First-principles data

Ta₁₀Nb (space group C2/m, #12) by r2SCAN meta-GGA -> calculated E_gap 0.00 eV
TiCrMnAl (space group F4̄3m, #216) by HSE06 hybrid DFT (remark: doubtful) -> calculated E_gap 0.00 eV
Pb3SSe2 (space group C2/m) by evGW0@r2SCAN -> calculated E_gap 0.66 eV
Ag2BrCl3 (space group Pm), sheet, 5 layers by r2SCAN+D3(BJ) -> calculated E_gap 0.00 eV
Mo₃S₂Se₄ (space group Cm, #8), two-dimensional crystal, 2 monolayers by HSE06+D3(BJ) -> calculated E_gap 1.44 eV
MnFeNi₂ (space group R3m, #160), (112̄0) slab, 6.1 Å thick by HSE06 hybrid DFT -> calculated E_gap 0.00 eV
MgYPt2, (110) film, about 7 Å thick, with In for the outermost Mg by HSE06 hybrid DFT -> calculated E_gap 0.00 eV
La₄RuAu (space group C2/c, #15), (100) slab, 8.3 Å thick by HSE06 hybrid DFT -> calculated E_gap 0.00 eV
Y₄CN (space group Imma, #74) by HSE06 hybrid DFT -> calculated E_gap 0.00 eV
Ag₂In₂Sn (space group P4/mbm, #127), (100) slab, 16.4 Å thick by HSE06 hybrid DFT -> calculated E_gap 0.00 eV
Al₃AsSb₂ (space group I4̄m2, #119), (100) slab, 8.5 Å thick by HSE06 hybrid DFT -> calculated E_gap 1.32 eV
TiMnIrSn (space group F4̄3m, #216) by MGGAC -> calculated E_gap 0.65 eV
MgY₂Ag, slab cut parallel to the (110) plane, approximately 10 Å thick, with Au on the outermost Ag sites by r2SCAN meta-GGA -> calculated E_gap 0.00 eV
MgV₂O₆ (space group C2/m, #12) by r2SCAN meta-GGA -> calculated E_gap 2.89 eV
ordered MgS₀.₅Se₀.₅ (space group I4̄2d, #122), (110) slab, 8.2 Å thick by rSCAN -> calculated E_gap 3.46 eV
Mg₇Sn (space group I4/mmm, #139), (100) slab, 8.9 Å thick by DFT (PBEsol) -> calculated E_gap 0.00 eV
Ni₅Pt₃Si₄ (space group I4̄2m, #121) by HSEsol -> calculated E_gap 0.00 eV
HfGe₂BiO₈, slab cut parallel to the (100) plane, approximately 10 Å thick by HSE06 hybrid DFT -> calculated E_gap 0.00 eV
CaMg3Zn (space group P21/m), (010) surface, 8.5 Å film by HSE06 hybrid DFT -> calculated E_gap 0.00 eV
Sr2Pd2Ga (space group Fdd2), (100) surface, 10.1 Å film by DFT (PBEsol) -> calculated E_gap 0.00 eV
ZrTiV3Ir (space group R3m) by HSEsol -> calculated E_gap 0.00 eV
KMg₂Cd₂As₃ (space group R3̄m, #166), (112̄0) slab, 4.4 Å thick by HSE06 hybrid DFT -> calculated E_gap 1.94 eV
RbCaF3 (space group P4/mbm) by DFT-LDA -> calculated E_gap 6.77 eV; vs expt.: RbCaF3 (Pm-3m): band gap 10.9 eV
ordered In₀.₂₅Ga₀.₇₅Se₀.₇₅S₀.₂₅ (space group Pm, #6) by HSE06+D3 -> calculated E_gap 1.79 eV